Computed values

A Ga_Te⁰ center in a sheet of GaTe (36-site supercell) was studied in HSEsol (remark: doubtful: the step to a band edge, which was taken from another method's bands, may not hold here), where its theoretical gap between the highest occupied and lowest unoccupied levels equals 0.160 eV.
A V_Te⁰ center (next to 3 Mg and 1 Zn) in ordered Mg0.5Cd0.25Zn0.25Te (Cm) (32-site supercell) was studied in PBE, where its average outward breathing displacement of the defect's nearest neighbours equals -0.204 Å and its largest displacement magnitude among host-lattice atoms equals 0.779 Å.
Within PBE, a Sb_Hf center in HfSSe (P3m1) (site fraction 1/9) (remark: doubtful: it includes the strain energy of another functional's geometry) is found to have a ΔE_sub of 4.63 eV.
The (11-20) surface of CoAl (R-3m) (5.4 Å film) was studied in PBEsol, where its average nearest-neighbor distance equals 2.395 Å, its film thickness measured between the outermost atomic centers equals 4.232 Å and its closest atom–atom distance equals 2.328 Å.
ordered Al0.8Ga0.2As0.2Sb0.8 (Cm) was studied in r2SCAN, where its reciprocal of the direction-averaged inverse hole effective mass equals 0.187 m0 and its mixing enthalpy with respect to Cm Ga5AsSb4 and Cm Al5AsSb4 equals 11.85 meV/atom.
Within PBEsol, a Ta_Al⁰ center in Al3Sc2Ta2 (Cmmm) (28-atom supercell, referenced to the pure elements) is found to have a defect formation energy of 1.64 eV.
Within PBEsol, a N_O center in ordered Mg0.5Zn0.5O (R-3m) (biaxial ε_∥ = +2.4% in (0001) ({111} in cubic indices), 1/14 substitution) is found to have a cell spin magnetic moment of 0.999 Bohr magnetons and a highest spin moment of any atom of 0.373 Bohr magnetons.
ordered AlP0.5Sb0.5 (Cm) was studied in MACE-MPA-0 (machine-learned potential), where its Voigt–Reuss–Hill shear modulus equals 33.11 GPa and its Hill-averaged Young's modulus equals 85.87 GPa.
Within PBE, an O_i⁰ center in α-GeTe (R3m) (Ge-rich environment, 32 atoms per supercell) is found to have a defect formation energy of -0.51 eV.
A sheet of InGaSSe (P3m1) (1 layer) was studied in PBE+D3, where its theoretical smallest valence-to-conduction band gap at the same k-point equals 1.364 eV.
Within PBEsol, Cd substituting for Sc in InScN2 (P3m1) (under -1% of biaxial strain in the (0001) plane, 1 in 9) is found to have a lattice constant a of 3.500 Å, a c lattice constant of 5.577 Å, an average bond length at the dopant site (4 nearest neighbors) of 2.235 Å and a relative change in volume per atom of 0.829 %.
A Se_P center in FeLiP (P4/nmm) (site fraction 1/8) was studied in r2SCAN+SOC, where its density of electronic states g(E) within roughly 0.4 eV on either side of the Fermi level equals 0.441 states/eV per atom.
Within PET-OMat-S (machine-learned potential), Al5As3InP3 (Cm) is found to have a volume per atom of 23.0 Å3/atom.
A Ge_P center in Al2NP (R-3m) (site fraction 1/7) was studied in PBE+D3(BJ) (remark: doubtful: it includes the strain energy of another functional's geometry), where its ΔE_sub equals 1.09 eV.
rock-salt ClNa was studied in HSE06@PBE, where its theoretical widest gap in the density of states around E_F equals 6.493 eV and its theoretical gap between the highest occupied and lowest unoccupied levels equals 6.493 eV. As measured, it has a band gap of 9.0 eV.
Within r2SCAN, Cu2N2Sr (P2/m) is found to have a lowest optical-branch frequency at the BZ center (negative for an imaginary mode) of 71.41 cm⁻¹.
the ordered Ge0.5Si0.5O2(001) surface (P21/c) (4.7 Å slab) was studied in HSE06@PBE, where its ionisation energy equals 9.59 eV.
Within LDA, L11 CuNi (remark: doubtful) is found to have a density of electronic states g(E) within roughly 0.2 eV on either side of the Fermi level of 0.823 states/eV per atom.
The (11-20) surface of In2AlP2As (P3m1) (6.2 Å film) was studied in HSEsol, where its EA equals 4.54 eV.
Within PET-OMat-S (machine-learned potential), ordered Nb0.8Ta0.2W0.4Mo0.6 (Amm2) is found to have a bulk elastic modulus of 216 GPa.
Within PBE+D3(BJ), a Sb_Sn center (site 1 of 2) in ordered Sn0.2Ge0.8 (Cm) (site fraction 1/6) (remark: doubtful: it includes the strain energy of another functional's geometry) is found to have a ΔE_sub of 0.48 eV.
A sheet of ZrPCl (P3m1) (3 layers) was studied in PBE+D3(BJ), where its average nearest-neighbor distance equals 2.578 Å, its height difference Δz between the highest and lowest atoms equals 15.00 Å and its mean interlayer d-spacing equals 5.966 Å.
Within LDA, a neutral S vacancy in GaS (R-3m) (28-atom cell, S-rich) (remark: doubtful: it includes the strain energy of another functional's geometry) is found to have a defect formation energy of 3.40 eV.
The (10-10) surface of MoCrC2 (P-3m1) (7.3 Å film) was studied in PBE+D2 (remark: doubtful), where its WF equals 4.58 eV.